NbPt7B (P4/mcc) | r2SCAN+rVV10 | atomic volume 15 Å3/atom
cubic Sc3ZrP4 (scandium zirconium phosphide) (Pm-3m, cubic) | r²SCAN | atomic volume 19 Å3/atom
HgSbTeF7 (P-1) | r2SCAN+rVV10 | atomic volume 16 Å3/atom
Ba2BiInS5 (Pnma) | r2SCAN+rVV10 | atomic volume 28 Å3/atom [measured: Ba2BiInS5 (Cmc21): volume = 27.36 Å³/atom (293 K, diffraction)]
Mg4In3Al5S16 (P-1) | r2SCAN+rVV10 | atomic volume 20 Å3/atom
triclinic Ca7AgAl17Se32 (calcium silver aluminum selenide) (P1, triclinic) | r²SCAN | atomic volume 26 Å3/atom
rhombohedral Zn3BeTe4 (zinc beryllium telluride) (R3m, rhombohedral) | r2SCAN+rVV10 | atomic volume 27 Å3/atom
monoclinic TeSO6 (C2/m, monoclinic) | r²SCAN | atomic volume 13 Å3/atom
triclinic Sr2Ru3O10 (strontium ruthenium oxide) (P1, triclinic) | r²SCAN | atomic volume 15 Å3/atom
rhombohedral TcPt4 intermetallic (R-3m, rhombohedral), without spin polarization | r²SCAN | atomic volume 15 Å3/atom
hexagonal Sc6CoTe2 (scandium cobalt telluride) (P-62m, hexagonal) | r2SCAN+rVV10 | atomic volume 21 Å3/atom
Cs2MgI2Cl2 (I4/mmm) | r2SCAN+rVV10 | atomic volume 36 Å3/atom
orthorhombic Ca2Re2O7 (calcium rhenium oxide) (Cmc21, orthorhombic) | r²SCAN | atomic volume 12 Å3/atom
triclinic Mg31Pd2Zr15O64 (magnesium palladium zirconium oxide) (P1, triclinic) | r²SCAN | atomic volume 13 Å3/atom
rhombohedral Hf3Hg2N2 (hafnium mercury nitride) (R-3m, rhombohedral) | r²SCAN | atomic volume 16 Å3/atom
monoclinic Ba7LaCu4(CO4)(AsO4)7 (Pm, monoclinic) | r2SCAN+U | atomic volume 17 Å3/atom
tetragonal LiMg5NiScO8 (P4/mmm, tetragonal) | r2SCAN+U | atomic volume 9 Å3/atom
orthorhombic Rh7Au5Be10 intermetallic (Amm2, orthorhombic) | r²SCAN | atomic volume 12 Å3/atom
orthorhombic Hg3Tl intermetallic (Cmcm, orthorhombic) | r²SCAN | atomic volume 28 Å3/atom [measured: Hg3Tl (Pm-3m): volume = 24.72 Å³/atom (diffraction)]
orthorhombic LaZrTaO6 (lanthanum zirconium tantalum oxide) (Pna21, orthorhombic) | r²SCAN | atomic volume 13 Å3/atom
Zn2TeSe (R3m) | r2SCAN+rVV10 | atomic volume 25 Å3/atom
orthorhombic CuAl3P2Se2 (Pmc21, orthorhombic) | HSE06 | atomic volume 21 Å3/atom
4H-barium manganite | r²SCAN | atomic volume 13 Å3/atom [measured: BaMnO3 (R-3m): volume = 12.93 Å³/atom (diffraction)]
orthorhombic WMoB (tungsten molybdenum boride) (Fmmm, orthorhombic) | r²SCAN | atomic volume 12 Å3/atom